Simulation summary

LDA run on BiVS4 in P2/m, on the lattice of BiVSe4 finished: magnetic moment = 0.01 μB/atom
PBE run on ordered AlP0.5As0.5 in #160, (0001) biaxial strain, ε = -1% finished: volume = 21.8 Å³/atom
PBEsol run on sodium lutetium oxide (NaLuO2) in #166 finished: volume = 13.0 Å³/atom
r2SCAN run on Mg2NiAs2O8 in #14 finished: largest spin moment on one atom = 1.720 μB
MACE-MPA-0 (machine-learned potential) run on GdHgCd intermetallic in #194 finished: volume = 25.0 Å³/atom
r2SCAN run on RuNiAl2 intermetallic in #225 finished: bulk modulus = 199 GPa
r2SCAN run on Lu2Pd2Sn intermetallic in #127, in the Lu2Pd2Pb lattice finished: mean distance to the nearest neighbour = 2.859 Å, mean distance from the Sn site to its 14 nearest neighbours = 3.313 Å
vdW-DF-cx run on Ca3AsSb in #25, (001) biaxial strain, ε = +1% (remark: doubtful) finished: electron effective mass = 0.29 m_e
SevenNet-0 (machine-learned potential) run on ordered PtGe0.5Si0.5 in #26, +2% biaxial strain in (001), no Poisson relaxation finished: energy relative to the unstrained cell = 12.08 meV/atom, mean in-plane stress, positive in tension = 5.618 GPa
PBEsol run on GeSiO3, sheet finished: ionization potential = 5.91 eV
PBEsol run on AgNiCu2 intermetallic in #99, in the CoNiCu2 lattice finished: mean Fermi velocity = 6.007 10⁵ m/s, Drude plasma energy (mean over directions) = 6.802 eV, Drude plasma energy (in the basal plane) = 6.876 eV, Drude plasma energy (along c) = 6.651 eV, resistivity times mean free path, ρλ (mean over directions) = 7.257 10⁻¹⁶ Ω m², resistivity times mean free path, ρλ (in the basal plane) = 6.742 10⁻¹⁶ Ω m²
PBEsol run on dimanganese antimonide in #129 (remark: not the ground state) finished: density of states within about 0.2 eV of the Fermi level = 0.899 states/eV per atom, spin polarisation near the Fermi level = -14.59 %, largest spin moment on one atom = 2.924 μB [observed: ordered moment = 3.87 μB (Cu2Sb type, for Mn, M(II) site)]
LDA run on K5Sr2Sb3 in I4/mmm finished: electron effective mass = 0.16 m_e
r2SCAN run on Sn3Se4Te2 in #164, +2% biaxial strain in (0001), no Poisson relaxation (remark: doubtful: the k-mesh, or the interpolation on it, may be too coarse) finished: density of states within about 0.2 eV of the Fermi level = 0.186 states/eV per atom
LDA run on Sn4SSe7 in C2 (remark: doubtful: it relaxed to a cell whose proportions differ from the given one's by over 8%) finished: formation energy = -0.24 eV/atom
SevenNet-l3i5 (machine-learned potential) run on TaAsO in #12 finished: bulk modulus = 81 GPa
PBEsol run on tricopper silicide in #187 finished: density of states within about 0.2 eV of the Fermi level = 0.324 states/eV per atom
PBE run on yttrium indium nitride (Y3In4N7) in #12 finished: electron effective mass = 0.16 m_e
PBE run on titanium monosilicide in #65, (001) biaxial strain, ε = +1.5% finished: density of states within about 0.2 eV of the Fermi level = 0.621 states/eV per atom, energy relative to the unstrained cell = 2.555 meV/atom, mean in-plane stress, positive in tension = 2.719 GPa
PBEsol run on PtCoGeSi in Pm finished: volume = 13.7 Å³/atom
PBEsol run on In2Ga2AsSb3 in #8, (001) biaxial strain, ε = +1% finished: volume = 30.2 Å³/atom
PBE run on Zr5Co4Ni intermetallic in #123 finished: volume = 16.3 Å³/atom
PET-MAD-S 1.6 (machine-learned potential) run on niobium phosphide in #109, (110) biaxial strain, ε = +1.5% finished: volume = 16.4 Å³/atom
PBEsol run on scandium aluminum nitride (Sc2AlN3) in #164, uniaxial strain ∥ [0001]: +2.4% finished: electron effective mass = 0.31 m_e
RPBE run on B2 NbRu finished: volume = 16.2 Å³/atom [observed: volume = 16.14 Å³/atom (diffraction)]
PBE run on hafnium vanadium nitride (Hf3V2N5) in #166, +3% strain along the [0001] axis, no transverse cell relaxation (remark: doubtful) finished: density of states within about 0.2 eV of the Fermi level = 0.547 states/eV per atom, largest spin moment on one atom = 0.624 μB, energy relative to the unstrained cell = 11.81 meV/atom
GFN1-xTB (tight binding) run on ordered Sn0.75Si0.25 in #115, (100) biaxial strain, ε = -4.5% finished: volume = 29.4 Å³/atom
PBE+U run on strontium cobalt tin oxide (Sr5CoSn3O12) in #8 finished: calculated gap between filled and empty bands at the mesh's k-points, which can be wider than the band gap (0 if under 0.1 eV) = 1.77 eV
HSE06 run on ScGaN2 in P3m1 finished: calculated band gap = 3.29 eV
PBEsol run on akimotoite (MgSiO3) in R-3 finished: formation energy = -2.79 eV/atom [observed: formation enthalpy = -1486.6 kJ/mol (ilmenite, 298.15 K)]
PBEsol run on AgSbAsI in Pmc21 finished: formation energy = 0.18 eV/atom
PBE run on CeAsP in #129 finished: density = 6.291 g/cm³, mean distance to the nearest neighbour = 2.839 Å, lattice constant a = 3.980 Å, lattice constant c = 8.200 Å, mean distance from the P site to its 5 nearest neighbours = 2.854 Å